Compound & Space group & System & experimental value & Method & Remark & Result \\
\hline
Ir2Zn2Ga & P4/mbm & - & - & r²SCAN & - & lattice parameter a 6.288 Å; lattice parameter c 3.867 Å \\
Fe4CoPtNi2 & Pmm2 & Cu substituting for Fe (next to 4 Co, 4 Fe, 2 Ni and 2 Pt), 1 in 16 & - & r²SCAN & doubtful: the cells may differ in a second way, such as a distortion that only some of them made, so their differences needn't come from the stated change & lattice parameter a 3.432 Å; unit cell dimension b 3.790 Å; lattice parameter c 7.406 Å; average distance from the dopant site to its 12 nearest neighbors 2.575 Å; relative variation of the volume per atom 0.271 % \\
IrCo2 & P-6m2 & - & - & PBEsol & not the ground state & lattice parameter a 2.607 Å; lattice parameter c 12.12 Å; density 14.43 g/cc; average nearest-neighbor distance ⟨dNN⟩ 2.493 Å; shortest interatomic distance 2.431 Å \\
NbAs2 & C2/m & - & a = 9.354, b = 3.381, c = 7.799 Å (on the paper's own axes) & r²SCAN & - & lattice parameter a 9.373 Å; unit cell dimension b 3.418 Å; lattice parameter c 7.839 Å; ∠(a, c) of the conventional cell 119.5 deg \\